Simulation summary

Li2SrNb2O7 in No. 139, +1% biaxial strain parallel to (001) by PET-OMat-S (machine-learned potential) -> V/N 12.4 Å3/atom; vs measured: unstrained Li2SrNb2O7 (I4/mmm): volume 11.76 Å³/atom (diffraction)
σ-Ni2P2O7 by HSEsol (remark: not the ground state) -> largest on-site spin moment 1.755 Bohr magnetons
WP in No. 187, uniaxial strain ε = -1% along [11-20] by rVV10 -> V/N 14.9 Å3/atom; vs measured: unstrained WP (Pnma): volume 14.39 Å³/atom (diffraction)
Zr2VN3 in No. 12 by MACE-MPA-0 (machine-learned potential) -> V/N 11.4 Å3/atom
skippenite (Bi2Se2Te) in R-3m by DFT-LDA -> formation enthalpy -0.31 eV atom⁻¹; vs measured: formation enthalpy -128 kJ/mol
ZrTiCo2Bi2 in No. 115, lattice parameters set to ZrTiCo2Sb2 values by r2SCAN meta-GGA (remark: doubtful) -> average ε∞ 18.80, mean long-wavelength refractive index 4.336
L12 Ni3Fe in No. 221 by revPBE -> density of states N(E) averaged over approximately EF ± 0.2 eV 0.714 states/eV per atom, mean Fermi velocity ⟨vF⟩ 3.412 10⁵ m/s, spin polarization near the Fermi level -59.26 %, largest on-site spin moment 2.870 Bohr magnetons; vs measured: ordered moment 2.97 μB (Cu3Au type, for Fe, ordered, neutron diffraction)
MoPI in No. 187 by rev-vdW-DF2 -> a 3.402 Å, cell parameter along the c axis 12.38 Å, ρ 6.795 g/cc, nearest-neighbor distance averaged over all atoms 2.621 Å, distance from iodine to the closest atom in its first coordination shell 2.804 Å, longest I–neighbour distance in the first coordination sphere 2.804 Å
H4MgO2BrCl in Cm, on the lattice of H4MnO2BrCl by DFT (PBE) (remark: doubtful) -> directionally averaged hole effective mass (harmonic mean) 1.554 m_0
GeSiS2Se2 in No. 1, P1 atomic arrangement with 58% mixed pairs by DFT (PBE) (remark: doubtful: it includes the strain energy of another functional's geometry) -> formation enthalpy -0.37 eV atom⁻¹
PdRu3 in Pm-3m by PET-OMat-S (machine-learned potential) -> Hill-averaged shear modulus GH 155.4 GPa, VRH Young's modulus 389.7 GPa, elastic modulus C11 419.1 GPa, elastic modulus C12 186.4 GPa, elastic modulus C44 188.6 GPa, νH 0.254
TiSiO4 in No. 216 by DFT (PBE) -> ρ 1.849 g/cc, nearest-neighbor distance averaged over all atoms 1.662 Å, a 7.951 Å, average distance from the Ti site to its 4 nearest neighbors 1.810 Å
ordered NiAs0.5Sb0.5 in No. 8 by PET-OMat-S (machine-learned potential) (remark: without LO-TO splitting) -> highest Γ-point phonon frequency 265 1/cm
ordered Mg0.5Cd0.5S in No. 156, uniaxial strain ε = +4.5% along [11-20] by PBE+D4 -> strain energy Es 6.461 meV per atom, axial stress under uniaxial loading (tensile positive) 1.970 GPa
Ag2Cl in P-3m1 by DFT-LDA -> density of states N(E) averaged over approximately EF ± 0.2 eV 0.163 states/eV per atom, mean Fermi velocity ⟨vF⟩ 9.243 10⁵ m/s
CdSiPSb in No. 160 by RPBE -> V/N 27.5 Å3/atom
ScAs2S4I in No. 123 by DFT (PBEsol) -> density of states N(E) averaged over approximately EF ± 0.2 eV 0.303 states/eV per atom
MgNiTi2O6 in No. 146 by HSE06 hybrid DFT -> magnetic moment 0.20 μ_B/atom
Mg2ZnO3 in P3m1, -0.8% biaxial strain in the (0001) plane by mBJ -> directionally averaged hole effective mass (harmonic mean) 1.447 m_0
HfSi3O8 in No. 10, lattice parameters set to GeSi3O8 values by r2SCAN meta-GGA (remark: doubtful) -> effective mass of electrons 0.86 m_0
Cu2O in No. 224, (001) plane strained biaxially by +1.5%, remaining dimensions unchanged by rigid-ion Morse (force field) -> lowest zone-centre optic mode frequency (negative when imaginary) 46.43 1/cm
CsCl-type RuSi in No. 221 by r2SCAN meta-GGA -> V/N 12.4 Å3/atom
rock-salt RbBr in Fm-3m, +3% biaxial strain in the (110) plane, other dimensions held by MACE-MPA-0+D3(BJ) (machine-learned potential) -> strain energy Es 6.659 meV per atom, mean in-plane stress σ∥ (positive = tensile) 0.833 GPa
BaFe2HfO6 in No. 123 by DFT (PBE) -> V/N 11.1 Å3/atom